Simulation summary

According to optPBE-vdW, hexagonal BaPb in P63/mmc has a ΔEf of -0.4 eV/atom. Experimentally, BaPb (Cmcm) has a formation enthalpy of -36 kcal/mol (298 K).
At the HSE level, Cs2TlCl5 in I4mm (-1.5% uniaxial strain along [110]) shows a computed bandgap energy of 3.6 eV.
At the HSE level, orthorhombic Mn2Ag5Ga in Pbam (remark: not the ground state) shows a ΔEf of 0.0 eV/atom.
At the PET-OMat-S (machine-learned potential) level, orthorhombic Cu2ZnSnS4 in Ama2 shows a ΔEf of -0.4 eV/atom. In the lab, Cu2ZnSnS4 (I-4) shows a formation enthalpy of -468 kJ/mol (at 298 K, by reaction calorimetry from simple sulphides).